| compound | symmetry | functional | compression modulus [GPa] | measured |
|---|---|---|---|---|
| Ti6C5N | P-3m1 | SevenNet-0 (machine-learned potential) | 275 | - |
| R8 elemental silicon | R-3 | DFT (LDA) | 90 | bulk modulus = 108 GPa (Si-XII (r8), pressure derivative fixed at 5, compression) |
| vacancy-ordered double perovskite cesium hexachlorotungstate(IV) | Fm-3m | PET-OMat-S (machine-learned potential) | 9 | - |
| rocksalt caesium fluoride | Fm-3m | PBE+SOC | 25 | bulk modulus = 23.5 GPa (rock-salt) |
| CdHgSeTe | P3m1 | DFT (PBE) | 38 | - |
| LiAsWO6 | Imma | PET-MAD-S 1.6+D3(BJ) (machine-learned potential) | 139 | - |
| Ge3C | P3m1 | GFN1-xTB (tight binding) | 94 | - |
| ScInN2 | R-3m | DFT (PBE) | 178 | - |
| Li3BiSe3 | R3c | DFT (PBEsol) | 23 | - |
| KC | I41/acd | DFT (LDA) | 26 | - |
| SiSn | Pmma | GFN1-xTB (tight binding) | 70 | - |
| cubic caesium lead bromide | Pm-3m | CHGNet 0.3.0 (machine-learned potential) | 19 | CsPbBr3 (orthorhombic perovskite, Pnma): bulk modulus = 17.5 GPa (300 K, high-pressure synchrotron powder XRD) |